First-principles data

PdZrSe2S2 (R-3m), no spin by r2SCAN+rVV10 -> volume 22.8 Å³ per atom
tetragonal LiPaN2 (I41/amd) by r2SCAN -> volume 13.9 Å³ per atom
Zn14As2S17 (Cm) by r2SCAN -> volume 20.6 Å³ per atom
hexagonal Sc3Zr2Bi3 (P63/mcm) by PBE -> volume 24.5 Å³ per atom
rock salt ThGe by r2SCAN+rVV10 -> volume 28.0 Å³ per atom [measured: volume = 27.72 Å³/atom (diffraction)]
monoclinic Cs2SiB4O9 (C2) by r2SCAN -> volume 14.2 Å³ per atom
cubic TaV2Os (Fm-3m) by r2SCAN -> volume 14.3 Å³ per atom
tetragonal Mg2Rh (P4/mmm) by r2SCAN -> volume 19.4 Å³ per atom
cubic La4Te3 (I-43d) by r2SCAN+rVV10 -> volume 31.5 Å³ per atom
cubic BaZnPb3 (Pm-3m) by r2SCAN -> volume 33.4 Å³ per atom
trigonal Hf2N2S (P-3m1) by r2SCAN+rVV10 -> volume 14.1 Å³ per atom
hexagonal Ca3RhN3 (P63/m) by PBEsol -> volume 15.9 Å³ per atom
orthorhombic Ga2GeP2 (Imm2) by r2SCAN -> volume 20.8 Å³ per atom
tetragonal ordered TlI0.5Br0.5 (P4/mmm) by r2SCAN+rVV10 -> volume 33.6 Å³ per atom
orthorhombic Ge3SiAs4Se4 (Pnn2) by r2SCAN+rVV10 -> volume 25.4 Å³ per atom
monoclinic Ra2P2Se6 (P21/c) by r2SCAN+rVV10 -> volume 29.5 Å³ per atom